formula; space group; system; method; remark; result; experiment
CsRbAu2; P4/mmm; -; PET-OMAD-S (machine-learned potential); -; mean atomic volume 34.3 Å^3/atom; -
Na2YBiO4; No. 10; P = 2.5 GPa; evGW0@PBEsol; -; calculated energy gap 3.48 eV; -
Y3ScC2S2; No. 156; -; PBEsol; without LO-TO splitting; highest phonon wavenumber at q = 0 (without LO–TO splitting) 552 1/cm; -
TaRh2Ni; No. 123; -; PBEsol; -; intrinsic resistivity at 300 K 19.0 μΩ cm; -
Zr3TiO8; No. 215; ε_biax = -0.8% in the (001) plane; r2SCAN; -; mean atomic volume 10.8 Å^3/atom; -
Pd8TeS; No. 81; -2.4% biaxial strain in (001), no Poisson relaxation; rMS-RPBEl; -; mean density of states in a window of roughly ±0.2 eV centred on EF 0.439 states/eV per atom; -
NiMoP2; No. 194; -; PBEsol; -; mean density of states in a window of roughly ±0.2 eV centred on EF 0.286 states/eV per atom; -
MAX-phase V2CGe; -; -; HSE06; -; mean atomic volume 11.5 Å^3/atom; -
Sc6Al2O; No. 225; -; SevenNet-0 (machine-learned potential); -; formation energy -0.99 eV/atom; -
K2CaMgAs2; No. 115; -; PBEsol; -; frequency of the lowest Γ-point optical mode (negative values denote imaginary frequencies) 76.23 1/cm; -
Mn2Al2Ge; No. 164; -; r2SCAN; -; mean atomic volume 15.2 Å^3/atom; -
titanite-type CaGe2O5; No. 15; +2% biaxial strain in (001), no Poisson relaxation; r2SCAN; without LO-TO splitting; highest phonon wavenumber at q = 0 (without LO–TO splitting) 846 1/cm; -
Ni2CuZn4; No. 139; -; r2SCAN; -; formation energy -0.14 eV/atom; -
Hg3In3As2PSe3; No. 8; ε_biax = +4.5% in the (010) plane; HSE06; -; "E_strain 37.78 meV atom⁻¹; mean in-plane normal stress in the tension-positive convention 4.117 GPa"; -
TiIrAgAl6; P4mm; on the lattice of TiIrCuAl6; r2SCAN; -; mean density of states in a window of roughly ±0.2 eV centred on EF 0.357 states/eV per atom; -
dicalcium cuprate; No. 71; +2% biaxial strain in (100), no Poisson relaxation; HSE06; -; calculated energy gap 0.00 eV; unstrained Ca2CuO3 (Immm): band gap 1.7 eV (electron spectroscopy)
Nb5Sn; No. 65; -; r2SCAN; -; mean atomic volume 18.5 Å^3/atom; -
stannite copper manganese tin sulfide; -; ε_biax = +1.5% in the (110) plane; HSE06; -; calculated energy gap 1.23 eV; unstrained Cu2MnSnS4 (stannite, I-42m): band gap 1.59 eV (direct)
YScSi2; No. 38; -; MS-B86bl; -; "mean density of states in a window of roughly ±0.2 eV centred on EF 0.518 states/eV per atom; Fermi velocity averaged over the Fermi surface 4.362 10⁵ m/s"; -
Mo2CuB2; Immm; -; r²SCAN+SOC; -; mean atomic volume 10.5 Å^3/atom; -
Zr2TiNbGe2; No. 115; -; rev-vdW-DF2; -; mean density of states in a window of roughly ±0.4 eV centred on EF 0.630 states/eV per atom; -
PdNi2Ge4; No. 166; ε_biax = +3% in the (0001) plane; r2SCAN; -; "lattice parameter a 3.924 Å; c lattice constant 24.95 Å; density 7.703 g cm⁻³; average nearest-neighbor distance 2.464 Å; d_min(Ge–first shell) 2.408 Å; longest Ge–neighbour distance in the first coordination sphere 2.996 Å"; -
Bi2OS2; P4/nmm; +2% biaxial strain in the (001) plane; r²SCAN+D3(BJ); -; frequency of the lowest Γ-point optical mode (negative values denote imaginary frequencies) -65.39 1/cm; -
YCo2NiB; No. 123; -; r2SCAN; -; frequency of the lowest Γ-point optical mode (negative values denote imaginary frequencies) 75.41 1/cm; -